Within DFT (PBEsol), CMoNNb (P3m1) is found to have a density of 8.535 g/cm³, a mean distance to the nearest neighbour of 2.179 Å, a lattice constant a of 2.914 Å, a lattice constant c of 5.684 Å and a mean distance from the Mo site to its 6 nearest neighbours of 2.162 Å.

Within DFT (PBEsol), potassium chloride (KCl) is found to have a density of 2.029 g/cm³, a mean distance to the nearest neighbour of 3.124 Å, a lattice constant a of 6.249 Å and a mean distance from the Cl site to its 6 nearest neighbours of 3.124 Å. In the lab, it shows a density of 1.988 g/cm³ (directly measured bulk density) and a = 6.293 Å (cubic).

Within r2SCAN meta-GGA, ruthenium molybdenum nitride (RuMo3N4) (P-6m2) is found to have a density of 9.165 g/cm³, a mean distance to the nearest neighbour of 2.112 Å, a lattice constant a of 2.858 Å, a lattice constant c of 11.40 Å and a mean distance from the Ru site to its 6 nearest neighbours of 2.270 Å.

Within DFT (PBEsol), Se2Si (P3_221) is found to have a density of 4.175 g/cm³, a mean distance to the nearest neighbour of 2.302 Å, a lattice constant a of 5.970 Å, a lattice constant c of 7.192 Å and a mean distance from the Se site to its 2 nearest neighbours of 2.304 Å. When Se2Si (Ibam) is measured, the density is 3.65 g/cm³.

Within DFT (PBEsol), Os (P6_3/mmc) is found to have a density of 22.75 g/cm³, a mean distance to the nearest neighbour of 2.669 Å, a lattice constant a of 2.728 Å, a lattice constant c of 4.310 Å and a mean distance from the Os site to its 12 nearest neighbours of 2.698 Å. As measured, Os (P63/mmc) has a density of 22.57 g/cm³ (hcp, 293 K) and a = 2.735, c = 4.318 Å (hcp).

fluorite-type LuH2 (Fm-3m) (+2.25% biaxial strain in the (001) plane) was studied in DFT (PBEsol), where its density equals 9.411 g/cm³, its mean distance to the nearest neighbour equals 2.165 Å, its shortest distance from H to its first shell of neighbours equals 2.165 Å, its longest distance from H to its first shell of neighbours equals 2.165 Å and its strain normal to the (001) plane equals -1.973 %. Experimentally, unstrained LuH2 (fluorite, Fm-3m) has a density of 9.22 g/cm³.

Within r2SCAN meta-GGA, hexagonal close-packed Zn is found to have a density of 7.416 g/cm³, a mean distance to the nearest neighbour of 2.591 Å, a lattice constant a of 2.591 Å, a lattice constant c of 5.035 Å and a mean distance from the Zn site to its 12 nearest neighbours of 2.760 Å. Experiment gives it a density of 7.14 g/cm³ (hexagonal close-packed) and a = 2.665, c = 4.947 Å (293 K).

Within DFT (PBEsol), B2 AgCd is found to have a density of 10.12 g/cm³, a mean distance to the nearest neighbour of 2.864 Å, a lattice constant a of 3.307 Å and a mean distance from the Cd site to its 8 nearest neighbours of 2.864 Å. Experiment gives AgCd (Pm-3m) a = 3.332 Å (β, CsCl type).

Within DFT (PBEsol), AgAl intermetallic (P-3m1) is found to have a density of 6.859 g/cm³, a mean distance to the nearest neighbour of 2.728 Å, a lattice constant a of 2.920 Å, a lattice constant c of 8.846 Å and a mean distance from the Ag site to its 12 nearest neighbours of 2.868 Å.

AuCu3-type LaTl3 was studied in DFT (PBEsol), where its density equals 11.34 g/cm³, its mean distance to the nearest neighbour equals 3.389 Å, its lattice constant a equals 4.793 Å and its mean distance from the Tl site to its 12 nearest neighbours equals 3.389 Å. Experiment gives it a = 4.806 Å (experimental value quoted from Gambino et al. 1968).

Within DFT (PBEsol), Li2PdGa intermetallic (F-43m) is found to have a density of 5.821 g/cm³, a mean distance to the nearest neighbour of 2.601 Å, a lattice constant a of 6.008 Å and a mean distance from the Ga site to its 8 nearest neighbours of 2.601 Å.

Within DFT (PBEsol), AlBN2 (Cm) is found to have a density of 3.372 g/cm³, a mean distance to the nearest neighbour of 1.662 Å, a lattice constant a of 10.43 Å, a lattice constant b of 2.821 Å, a lattice constant c of 4.975 Å and a β of the conventional cell of 117.7 °.